Computed values

[PET-OMat-S (machine-learned potential)] TaWSi2C4 in P3m1, neutral C monovacancy (V(C)) (next to 3 Ta and 1 W), 32-atom cell, from the pure elements: defect formation energy = 0.25 eV
[LAK] LaYScAlO6 in I-4 (remark: doubtful: it includes the strain energy of another functional's geometry): energy of mixing from LaYAl2O6 and LaYSc2O6 in the I-42m structure = -1.240 meV/atom
[HSE06@PBE] 2H-WS2, sheet, 3 layers: electron affinity = 3.69 eV; vs experiment: WS2 (R3m): electron affinity 3.62 eV (film, 1 layer, inverse photoemission with UPS)
[DFT-PBE] PbI2, sheet: electron affinity = 3.84 eV
[DFT-r2SCAN] AgAl5 in C2/m: shortest distance between two atoms = 2.789 Å
[DFT-PBE] HfZr3CN3 in R3m, Ta substitutional on Zr (Ta(Zr)) (site 2 of 3), 1 in 12: lattice constant a = 3.251 Å, lattice constant c = 31.89 Å, mean distance from the doped site to its 6 nearest neighbours = 2.279 Å, change in volume per atom = -0.906 %
[DFT-r2SCAN] W3MoSi8 in Cmmm, Ta substituting for W (site 1 of 2), 1 in 9: lattice constant a = 4.547 Å, lattice constant b = 7.834 Å, lattice constant c = 9.096 Å, mean distance from the doped site to its 10 nearest neighbours = 2.628 Å, change in volume per atom = 0.625 %
[optB88-vdW] InH2F in P4/mmm, Hg substitutional on In (Hg(In)), 1 in 8: density of states within about 0.4 eV of the Fermi level = 0.063 states/eV per atom
[SevenNet-0 (machine-learned potential)] RuCoSi2 in P2_1: lowest optical phonon at the zone centre (negative if imaginary) = 106.0 cm⁻¹
[r²SCAN+rVV10] ordered Sn0.125Ge0.75Si0.125 in P3m1, Al substitutional on Sn (Al(Sn)), 1 in 4 (remark: doubtful): density of states within about 0.4 eV of the Fermi level = 0.075 states/eV per atom
[SevenNet-l3i5 (machine-learned potential)] ordered ZnS0.5Te0.5(11-20) surface in R3m, 4.0 Å film: surface energy = 0.14 J/m2
[GW (G₀W₀@PBEsol)] zinc-blende GaP in F-43m: computed band gap = 1.97 eV; vs experiment: band gap 2.26 eV (300 K)
[SCAN] D019 ZrNi3 in P63/mmc, neutral Zr vacancy, 24-atom cell: density of states within about 0.4 eV of the Fermi level = 1.087 states/eV per atom
[DFT-PBE] K2NaCl3 in P-3m1, Cs substituting for K, 1 in 8: computed widest gap near the Fermi level = 5.082 eV, computed gap between filled and empty levels = 5.082 eV
[DFT-PBEsol] MnCoB in Fmmm: computed band gap = 0.00 eV
[DFT-PBE] ordered Hf0.75Zr0.25(11-20) surface in P-6m2, 9.6 Å film: surface energy = 1.79 J/m2
[PET-OMat-S (machine-learned potential)] WMoN2 in P63/mmc, neutral Mo-on-W antisite, 32-atom cell, from the pure elements: defect formation energy = -0.55 eV
[DFT-PBEsol] ordered Sn0.5Ge0.5(100) surface in Pmma, 8.6 Å film, hydrogen-capped: distance between the film's outermost nuclei other than H = 6.527 Å, shortest distance between two atoms other than H = 2.451 Å
[DFT-r2SCAN] PdSn in Pnma, (100) surface, 9.1 Å film: work function = 4.44 eV
[PBE+D3(BJ)] In2GaSe3 in Cm: mean electron mass = 0.07 m_e
[DFT-PBE] Al4N3As in Amm2: density = 3.497 g/cm³, mean distance to the nearest neighbour = 1.991 Å, lattice constant a = 3.275 Å, lattice constant b = 6.808 Å, lattice constant c = 9.578 Å, mean distance from N to its 4 nearest neighbours = 1.987 Å
[DFT-PBEsol] Ti2InC MAX phase, neutral C self-interstitial (C(i)), 32-atom cell: largest shift of a host atom = 0.179 Å
[DFT-PBEsol] ordered Hf0.5Ti0.5O2(100) surface in I-4m2, 7.8 Å film: surface energy = 0.77 J/m2
[PET-OMat-S+D3(BJ) (machine-learned potential)] Cd6SSe5 in P3m1, neutral Cd monovacancy (V(Cd)) (site 5 of 6), 36-atom cell, from the pure elements: defect formation energy = 3.13 eV
[DFT-PBEsol] CuAl3 in C2/m: density of states within about 0.2 eV of the Fermi level = 0.338 states/eV per atom, mean Fermi velocity = 11.32 10⁵ m/s
[DFT-PBE] ZrN, (10-10) film, about 11 Å thick, with As for the outermost N: work function = 4.82 eV
[PET-MAD-S 1.6 (machine-learned potential)] Ga3AlAs3Sb in Pm, Cd substituting for Al, 1 in 4: substitution energy = 1.02 eV
[PBE+D3(BJ)] TiPS3 in R-3, sheet, 1 layer: energy of formation = -0.75 eV/atom
[DFT-PBE] ordered Mg0.5Zn0.5SnO3 in R3, Al substitutional on Sn (Al(Sn)) (site 2 of 2), 1 in 8: net spin moment of the cell = 0.999 μB, largest spin moment on one atom = 0.126 μB
[DFT-PBE] CoPtAuCu(110) surface in Pmm2, 6.7 Å film: computed band gap = 0.00 eV
[DFT (LDA)] GaBP2 in R3m, neutral P monovacancy (V(P)) (next to 3 B and 1 Ga), under +1% of biaxial strain in the (0001) plane ({111} on the underlying cubic axes), 28-atom cell, from the pure elements (remark: doubtful: it includes the strain energy of another functional's geometry): defect formation energy = 3.73 eV
[PET-OMat-S (machine-learned potential)] TiSiGe in F222, (110) surface, 4.3 Å film: surface energy = 1.66 J/m2